Simulation summary

1. Au2CuSn3 (space group P-3m1), Pb dopant on a Sn site (site 1 of 3), sublattice concentration 1/18: PBE (remark: doubtful: it includes the strain energy of another functional's geometry) energy of substitution 0.24 eV
2. PtGe2 (space group Pnnm), (110) surface, 12.7 Å film: vdW-DF-cx (remark: doubtful: it includes the strain energy of another functional's geometry) γ_surf 1.17 J m-2
3. In4AlGaP2As4 (space group P1): r2SCAN effective mass of electrons 0.06 m₀
4. HfSnTe4, nanosheet: PBEsol density of states N(E) averaged over approximately EF ± 0.4 eV 0.383 states/eV per atom
5. (010) CuGaSSe surface (space group Cc), t_film = 11.7 Å: r2SCAN electron affinity 4.10 eV
6. Pt3Ni3Al2 (space group Pmmm), Fe dopant on an Al site (next to 8 Ni and 4 Pt), +2.4% equibiaxial strain parallel to (001), Fe doping level 25%: PBEsol density of states N(E) averaged over approximately EF ± 0.4 eV 0.756 states/eV per atom, spin polarization ratio near the Fermi energy -30.00 %, net spin magnetization integrated over the cell 6.857 Bohr magnetons, maximum local spin moment 3.134 Bohr magnetons
7. titanium dioxide(B), (001) surface plane, t_film = 12.7 Å: SevenNet-l3i5 (machine-learned potential) γ_surf 0.43 J m-2 [measured: TiO2 (rutile, P42/mnm): mean surface energy 2.2 J/m² (surface enthalpy)]
8. (001) B27 titanium monosilicide surface, t_film = 7.4 Å: rev-vdW-DF2 vacuum work function 4.30 eV
9. (111) potassium sulfide surface (space group Fm-3m), t_film = 12.5 Å: vdW-DF-cx (remark: doubtful: it includes the strain energy of another functional's geometry) γ_surf 0.27 J m-2
10. (11-20) Ti4C3N surface (space group R-3m), t_film = 6.0 Å: PBEsol vacuum work function 3.58 eV
11. indium monosulfide (space group P63/mmc), nanosheet, N = 3 layers: PBE+D3(BJ) electron affinity 4.77 eV
12. Al6Sb2PAs3 (space group Cm): PBE ΔHf -0.38 eV atom⁻¹
13. Na2PdH4 (space group I4/mmm): PBE a-axis length 5.332 Å, unit-cell edge length c 6.604 Å, density 2.767 g/cm³, average nearest-neighbor distance 1.899 Å, mean bond length at the Na site for 8-fold coordination 2.517 Å
14. demicheleite-(Cl) (BiSCl) (space group Pnma), neutral H interstitial, 24-atom cell, from the pure elements: SevenNet-0+D3(BJ) (machine-learned potential) defect formation energy 0.19 eV
15. Nb2SbO7F (space group Amm2): SevenNet-0 (machine-learned potential) V/N 12.7 Å^3/atom
16. MgAu2TiGe2 (space group R3m), Si substituting for Ge (10-fold site), 1 in 8: PBEsol energy of substitution 0.01 eV
17. (001) Pd2Ni3 surface (space group Immm), t_film = 13.3 Å: PBEsol density of states N(E) averaged over approximately EF ± 0.2 eV 1.673 states/eV per atom, spin polarization ratio near the Fermi energy -77.49 %, maximum local spin moment 0.818 Bohr magnetons
18. WMoS3Se (space group P3m1), vanadium dopant on a W site, sublattice concentration 1/4: r2SCAN+rVV10 (remark: doubtful: it includes the strain energy of another functional's geometry) energy of substitution -0.32 eV
19. (010) Ni3In2Sb2 surface (space group Cm), t_film = 10.2 Å: r2SCAN density of states N(E) averaged over approximately EF ± 0.2 eV 0.563 states/eV per atom
20. (010) InAl3N4 surface (space group Cm), t_film = 8.0 Å: HSE03 calculated band-gap energy 2.52 eV
21. LaY2TaO7 (space group Cmcm): rSCAN (remark: doubtful: it includes the strain energy of another functional's geometry) E_mix (ref. La3TaO7 and Y3TaO7, both Cmcm) -30.90 meV atom⁻¹
22. ScCu2AlO4 (space group P-3m1), neutral O vacancy defect (next to 3 Al and 1 Cu), vs. pure elements, 32 atoms/cell: r2SCAN defect formation energy 5.87 eV
23. ZrWS3Se (space group P3m1), neutral W vacancy, 24-atom cell: TPSS density of states N(E) averaged over approximately EF ± 0.4 eV 0.536 states/eV per atom
24. Si6As5P, nanosheet: LDA (remark: doubtful) electron affinity 3.83 eV
25. (11-20) HgSnN2 surface (space group R3m), t_film = 3.6 Å: PBEsol electron affinity 4.59 eV
26. hexagonal diamond Si (space group P63/mmc), (0001) surface, 9.5 Å film, hydrogen-capped: HSE06@PBE calculated band-gap energy 1.49 eV [measured: bulk Si (4-layer polytype, P63/mmc): band gap 1.2 eV (optical transmission)]
27. Ti2SSe3 (space group P3m1), Te dopant on a Se site (site 2 of 3), sublattice concentration 1/12: r2SCAN+D3(BJ) energy of substitution 0.78 eV
28. akimotoite (MgSiO3) (space group R-3), (0001) surface, 18.3 Å film: SevenNet-0 (machine-learned potential) γ_surf 0.98 J m-2
29. CaEu (space group P-6m2), (11-20) surface, 9.7 Å film: PBE maximum local spin moment 7.114 Bohr magnetons
30. Nb2CP (space group P63/mmc), (11-20) surface, 8.2 Å film: PBEsol density of states N(E) averaged over approximately EF ± 0.2 eV 0.621 states/eV per atom
31. Cu3Al (space group P21/m), Zn substituting for Al, 12.5% Zn: PBEsol density of states N(E) averaged over approximately EF ± 0.4 eV 0.285 states/eV per atom
32. Ga5AlSb6 (space group P3m1), neutral Sb vacancy defect (site 1 of 6), vs. pure elements, 36 atoms/cell: r2SCAN+rVV10 (remark: doubtful: it includes the strain energy of another functional's geometry) defect formation energy 3.52 eV